When the (100) surface of Ti5IrGa2 (space group I4/mmm) (9.0 Å film) is calculated with MACE-MPA-0 (machine-learned potential), the surface energy γ is 1.6 J m-2.
We ran r2SCAN meta-GGA on the (11-20) surface of BaSrPtZn (space group R3m) (4.4 Å film) and found that its mean distance to the closest neighbouring atom is 2.741 angstrom, its slab thickness between the outermost nuclei is 3.081 angstrom and its shortest interatomic distance is 2.476 angstrom.
When the Ga_Pb defect in B4 O7 Pb1 (space group Pmn21, no. 31) (1/4 substitution) is calculated with r²SCAN+rVV10, the total magnetization of the cell is 1 μ_B and the largest atomic spin magnetic moment is 0.267 μ_B.
When the Va_As^{0} defect (site 1 of 2) in As2 Bi1 Se1 Y4 (space group P2/m, no. 10) (32-atom supercell) is calculated with DFT-LDA, the DOS within ~0.4 eV of EF is 0.336 states/eV per atom.
When Cu1 Hf6 Te2 (space group P-62m, no. 189) is calculated with r2SCAN meta-GGA, the DOS within ~0.4 eV of EF is 0.515 states/eV per atom.
When a sheet of Y2GeCl2 (space group R-3m) (2 layers) is calculated with HSE12s, the calculated bandgap energy is 0.5 eV.
We ran DFT (PBEsol) on Ca2CdO3 (space group Immm) and found that its V/N is 13 Å³/atom.
We ran DFT-LDA on the Hf_Mg defect in chalcopyrite MgSiP2 (1/10 substitution) and found that its total magnetization of the cell is 0.000 μ_B and its largest atomic spin magnetic moment is 0.000 μ_B.
When TiNbWAl (space group F-43m) is calculated with HSE06 hybrid DFT, the calculated direct gap Eg,dir is 0.203 eV.
We ran DFT (PBEsol) on C4 Mo2 Nb1 W1 (space group Imm2, no. 44) and found that its V/N is 10 Å³/atom.
When anatase-type TaNO is calculated with SevenNet-l3i5 (machine-learned potential), the ΔHf is -1.9 eV per atom.
When the Cu_Ge defect in alpha-GeSe (1/16 substitution) is calculated with HSE06 hybrid DFT, the calculated widest band gap in the vicinity of the Fermi level is 1.267 eV and the calculated electronic gap between occupied and empty levels is 0.000 eV. Experiment gives undoped GeSe (Pnma) a band gap of 1.0 eV (single crystal, optical absorption).
We ran HSE06 hybrid DFT on Cd3 Mg2 Se2 Te3(0 1 0) (space group Imm2, no. 44) (8.9 Å thick) and found that its electron affinity is 3.7 eV.
When Mo6Ni7 (space group R-3m) is calculated with DFT-LDA (remark: doubtful: it includes the strain energy of another functional's geometry), the ΔHf is -0.1 eV per atom.
We ran r2SCAN meta-GGA on Na2Sb2SeS3 (space group Pm) and found that its ΔHf is -0.7 eV per atom.
When a (11-20)-oriented film of Cu1 Gd1 O2 (~7 Å thick, indexed on the ordered crystal's axes) is calculated with HSE06 hybrid DFT, the electron affinity is 1.4 eV.
We ran DFT (PBEsol) on Cd1 Mg2 S4 Zn1(0 1 0) (space group Cm, no. 8) (4.0 Å thick) and found that its surface energy γ is 0.4 J m-2.
When Al5 Ga1 Sr4 (space group Amm2, no. 38) is calculated with HSE06 hybrid DFT (remark: doubtful: the cell and its end members may not have kept one structure), the formation energy referenced to the Cmcm phases of Sr2Ga3 and Sr2Al3 is -1.057 meV/atom.
We ran DFT (PBEsol) on the (11-20) surface of SnGe4Se2Te3 (space group R3m) (4.1 Å film) and found that its surface energy γ is 0.3 J m-2.
We ran vdW-DF-C09 on Ir2 Ni1(0 0 1) (space group I4/mmm, no. 139) (10.8 Å thick) and found that its DOS within ~0.2 eV of EF is 1.629 states/eV per atom.
When Ca2 Mg1 Sr2(1 1 0) (space group I4/mmm, no. 139) (14.7 Å thick) is calculated with HSE06 hybrid DFT (remark: doubtful: it includes the strain energy of another functional's geometry), the surface energy γ is 0.4 J m-2.
We ran SevenNet-l3i5 (machine-learned potential) on N substituting for O in IrO2 (space group Pa-3) (1 in 16) and found that its substitution energy is 2.5 eV.
We ran DFT-LDA on a two-dimensional (2D) nanosheet of Hf2 Se5 Sn1 Te1 (space group Cm, no. 8) (1 monolayer) (remark: doubtful) and found that its VBM depth below vacuum is 5.7 eV.
We ran r2SCAN meta-GGA on Ge1 Ta1 (space group P213, no. 198) and found that its unit-cell parameter a is 5.109 angstrom, its crystallographic density Dx is 12.63 g/cm³, its mean distance to the closest neighbouring atom is 2.587 angstrom and its shortest interatomic distance is 2.587 angstrom.